Calculated properties

Calculations on TaCoNiAl (space group R-3m) (2 + 2 superlattice) with r²SCAN yield a net magnetization of 0.3 μB/atom.
With HISS, we obtain for Cr4CoRh (space group F-43m) (1 + 1 superlattice) a theoretical bandgap of 0.0 eV.
Calculations on CdPbAsP (space group I212121) (1 + 1 superlattice) with M06-SX yield a theoretical bandgap of 0.0 eV.
Calculations on CrB-type NiB with SCAN yield a cell volume per atom of 8 A^3/atom. When it is measured, the volume is 8.02 Å³/atom (diffraction).
Calculations on TiRu3Al2 (space group Cmmm) with PET-MAD-S 1.6 (machine-learned potential) yield a formation enthalpy of -0.8 eV per atom.
With AM05, we obtain for Cu2As2SeS (space group P21/c) (2 + 2 superlattice) (remark: doubtful: it includes the strain energy of another functional's geometry) a formation enthalpy of 0.0 eV per atom.
With OFR2, we obtain for TiPtCuAu (space group I-4m2) a net magnetization of 0.1 μB/atom.
Calculations on LaFePdSb2 (space group P4/nmm) with r²SCAN yield a cell volume per atom of 21 A^3/atom.
Calculations on K2CeI5Br (space group Cm) with r²SCAN yield a formation enthalpy of -1.7 eV per atom.
With MACE-MPA-0 (machine-learned potential), we obtain for CrMoP2 (space group P-3m1) (1 + 1 superlattice) a ΘD (elastic) of 624.7 K.
Calculations on K4ZnCdPbSn (space group Cm) with GGA-PBEsol yield a cell volume per atom of 36 A^3/atom.
With r²SCAN, we obtain for YSi2 (space group P6/mmm) a unit-cell edge length a of 4.081 Å, a unit cell dimension c of 3.981 Å, a density ρ of 4.195 g/cm3, a ⟨dNN⟩ of 2.599 Å and an average distance from Si to its 3 nearest neighbors of 2.356 Å. In experiments on it, a = 3.85, c = 4.14 Å (AlB2 type) and the density is 4.265 g/cm³ (hexagonal, X-ray).
With GGA-PBEsol, we obtain for NiAuSn4 (space group P4/mmm) a cell volume per atom of 22 A^3/atom.
Calculations on 2H-AgGaO2 with HSE06 yield a formation enthalpy of -1.3 eV per atom.
Calculations on Hf4Ir3Rh3 (space group Cmmm) (1 + 1 superlattice) with PET-OMAD-S (machine-learned potential) yield a cell volume per atom of 16 A^3/atom.
Calculations on SrCuSi2 (space group Cmcm) with LDA (remark: doubtful: it includes the strain energy of another functional's geometry) yield a formation enthalpy of -0.4 eV per atom.
Calculations on BaSrCu6Si2 (space group P-4m2) (1 + 1 superlattice) with r²SCAN yield a theoretical bandgap of 0.0 eV.
With HSE06, we obtain for MgMnSe2 (space group P4/nmm) (2 + 2 superlattice) (remark: not the ground state) a theoretical bandgap of 1.4 eV.
Calculations on MnFeCo2Si2 (space group Pmc21) (1 + 1 superlattice) with GGA-PBEsol yield a net magnetization of 0.9 μB/atom.
Calculations on SrMgCoGa2 (space group P4/mmm) with GGA-PBEsol yield a bulk modulus B of 66 GPa.
With GGA-PBEsol, we obtain for TiTe (space group P-6m2) a theoretical bandgap of 0.0 eV.
With GGA-PBEsol, we obtain for Nb4P2BN (space group P-3m1) (1 + 1 superlattice) a cell volume per atom of 13 A^3/atom.
With PET-OMat-S (machine-learned potential), we obtain for ZrTiTaVN2 (space group Pma2) (2 + 2 superlattice) a bulk modulus B of 203 GPa.
With HSE06, we obtain for Mn2Co4SiGe (space group P4/mmm) (1 + 1 superlattice) a net magnetization of 1.3 μB/atom.